{"formula": "Au4Ag4Sn(110) surface", "sg": "I4/mmm, No. 139", "case": "6.3 Å film", "xc": "HSE12s", "vacuum work function [eV]": 4.38}
{"formula": "Mg3PtAu2(110) surface", "sg": "P4/mmm, No. 123", "case": "11.2 Å film", "xc": "r2SCAN+SOC", "vacuum work function [eV]": 4.13}
{"formula": "Ti4SnC2P", "sg": "P-6m2", "case": "(11-20) surface, 4.7 Å film", "xc": "r2SCAN", "vacuum work function [eV]": 3.91}
{"formula": "CuTiGe(100) surface", "sg": "I4/mmm, No. 139", "case": "10.8 Å film", "xc": "HSE06", "vacuum work function [eV]": 4.38}
{"formula": "Y2Pt6Si", "sg": "C2/m", "case": "(110) surface, 9.5 Å film", "xc": "HSE06", "vacuum work function [eV]": 3.74}
{"formula": "SrFeRhAs2(100) surface", "sg": "I-4m2, No. 119", "case": "7.9 Å film", "xc": "LDA", "remark": "doubtful", "vacuum work function [eV]": 3.81}
{"formula": "SrFeB(100) surface", "sg": "P4/nmm, No. 129", "case": "9.2 Å film", "xc": "PBEsol", "vacuum work function [eV]": 3.10}
{"formula": "MgYAu2Zn2(11-20) surface", "sg": "P-3m1, No. 164", "case": "6.7 Å film", "xc": "HSE06", "vacuum work function [eV]": 4.10}
{"formula": "TaSe2", "sg": "Cmce, No. 64", "case": "nanosheet, 2 layers", "experiment": "TaSe2 (P63/mmc): work function = 5.5 eV (film, 4 layers, in-situ ultraviolet photoemission)", "xc": "rev-vdW-DF2", "vacuum work function [eV]": 5.65}
{"formula": "Ni6SiS2", "sg": "I4mm", "case": "(100) surface, 5.2 Å film", "xc": "r2SCAN+rVV10", "vacuum work function [eV]": 4.88}
{"formula": "V3Ru5", "sg": "Pbam", "case": "(100) surface, 13.0 Å film", "xc": "LDA", "vacuum work function [eV]": 4.50}
{"formula": "Sc4FeAl3", "sg": "P4/mmm", "case": "(110) surface, 6.8 Å film", "xc": "HSE06", "vacuum work function [eV]": 4.08}